Ag$_2$SbGaSe$_4$ (Aem2) | SevenNet-l3i5 (machine-learned potential) | volume 28.8 Å³/atom
AlMn (P4/mmm), +2.4% biaxial strain in the (001) plane | r²SCAN (remark: not the ground state) | net moment 0.00 μB/atom
Sc2GaSb (Cmcm), -3.6% uniaxial strain along [001] | r²SCAN | volume 22.5 Å³/atom
Ni6In2BiSb (P-6m2) | vdW-DF | density of states within about 0.2 eV of the Fermi level 0.615 states/eV per atom
ZrTiSe4 (P2/m), -3% biaxial strain in the (001) plane | r2SCAN+D3(BJ) | longest distance from Zr to its first shell of neighbours 2.672 Å | strain normal to the (001) plane 1.013 %
Hf-Zn-Bi compound Hf$_6$ZnBi$_2$ (P-62m) | TM (remark: doubtful: it includes the strain energy of another functional's geometry) | energy of formation -0.25 eV/atom
Pt-Ni compound Pt$_7$Ni$_4$ (P-1), ε$_{biax}$ = -1% in the (010) plane | r²SCAN | density of states within about 0.4 eV of the Fermi level 1.042 states/eV per atom | spin polarisation near the Fermi level -47.69 % | largest spin moment on one atom 0.968 μB
UAsSe (P4/nmm) | mBEEF | net moment 0.87 μB/atom; vs experimental value: saturation moment per atom = 0.43 μB (4.2 K, spontaneous moment from easy-axis magnetisation)